{"formula": "CsAsS3", "sg": "Immm", "xc": "r2SCAN", "volume per atom [Å3/atom]": 32}
{"formula": "Ga3In4As4Sb3", "sg": "R3m", "case": "at 8 GPa", "xc": "PET-OMat-S+D3(BJ) (machine-learned potential)", "volume per atom [Å3/atom]": 26}
{"formula": "BaSr3O3", "sg": "Imm2, No. 44", "case": "biaxial ε_∥ = +1%, (001) plane", "xc": "r2SCAN", "volume per atom [Å3/atom]": 28}
{"formula": "Ag3Be2F7", "sg": "I4/mmm, No. 139", "case": "at p = 16 GPa", "xc": "MACE-MPA-0 (machine-learned potential)", "volume per atom [Å3/atom]": 10}
{"formula": "ScAlPAs", "sg": "I41md, No. 109", "xc": "PBEsol", "volume per atom [Å3/atom]": 18}
{"formula": "orthorhombic URe2", "case": "biaxial ε_∥ = +1%, (001) plane", "lab value": "unstrained URe2 (Cmcm): volume 18.12 Å³/atom (diffraction)", "xc": "r2SCAN", "volume per atom [Å3/atom]": 18}
{"formula": "TiPtTe4", "sg": "P2/m, No. 10", "xc": "rev-vdW-DF2", "volume per atom [Å3/atom]": 27}
{"formula": "HfMnC", "sg": "P-62m, No. 189", "case": "biaxial ε_∥ = -0.8%, (0001) plane", "xc": "PBEsol", "volume per atom [Å3/atom]": 11}
{"formula": "Sc2CrPt9", "sg": "P4/mmm, No. 123", "xc": "PBEsol", "volume per atom [Å3/atom]": 15}
{"formula": "C20H19NO4", "sg": "P-1, No. 2", "case": "biaxial ε_∥ = -1.2%, (010) plane", "lab value": "unstrained C20H19NO4 (P-1): volume 9.79 Å³/atom (173 K, diffraction)", "xc": "rVV10", "volume per atom [Å3/atom]": 9}
{"formula": "GaAl3PAs3", "sg": "P3m1, No. 156", "xc": "GFN1-xTB (tight binding)", "volume per atom [Å3/atom]": 22}
{"formula": "KAgHgS2", "sg": "C2/m, No. 12", "case": "biaxial ε_∥ = -1.5%, (010) plane", "xc": "HSE06", "volume per atom [Å3/atom]": 27}